A $\mathrm{Ta_{Mg}}$ center (3-fold site) in low-pressure magnesium boron nitride (sublattice concentration 1/24) was studied in r2SCAN+rVV10 (remark: doubtful: the moment doesn't fit the electron count, so bands are partly filled on this k-mesh), where its calculated max. energy gap near E$_{F}$ equals 1.288 eV and its calculated HOMO-LUMO energy gap ΔE$_{HL}$ equals 0.000 eV.
Ni$_{2}$In$_{3}$Sb (No. 42) was studied in r2SCAN, where its density of states N(E) averaged over approximately E$_{F}$ ± 0.4 eV equals 0.461 states/eV per atom.
As measured, undoped PbSe0.5Te0.5 (alloy, Fm-3m) has a band gap of 0.3 eV (300 K, optical gap). A $\mathrm{P_{Se}}$ center in Pb$_{2}$SeTe (No. 160) (sublattice concentration 1/7) was studied in HSE06, where its calculated max. energy gap near E$_{F}$ equals 1.026 eV and its calculated HOMO-LUMO energy gap ΔE$_{HL}$ equals 0.000 eV.
A $\mathrm{Hg_{Ag}}$ center in Rb$_{2}$AgFeF$_{6}$ (No. 225) (sublattice concentration 1/4) was studied in HSE06 (remark: not the ground state; doubtful), where its calculated max. energy gap near E$_{F}$ equals 1.288 eV and its total magnetic moment per cell equals 19 μB.
Within r2SCAN, a (10-10)-oriented slab of BaSr (thickness ≈ 11 Å, Cs substituted for the outermost Ba) is found to have an electron work function of 2.1 eV.
Within PET-OMat-S (machine-learned potential), TiFePt$_{2}$ (No. 139) is found to have a C44 of 113.2 GPa, a Voigt-Reuss-Hill Poisson ratio ν$_{VRH}$ of 0.248, a speed of sound (longitudinal, polycrystalline) of 4.532 km s⁻¹, a transverse acoustic velocity v$_{T}$ in polycrystalline form of 2.624 km s⁻¹ and a Debye temperature from elastic constants of 355.7 K.
Pt substituting for Ir (site 1 of 2) in Sc2Ir3Rh3B4 (P2/m) (1 in 6) was studied in BEEF-vdW (remark: doubtful: it includes the strain energy of another functional's geometry), where its substitutional energy equals 0.2 eV.
the (11-20) Nb$_{4}$AgSnC$_{2}$ surface (No. 187) (7.9-Å-thick slab) was studied in r2SCAN+D3(BJ), where its electron work function equals 3.7 eV.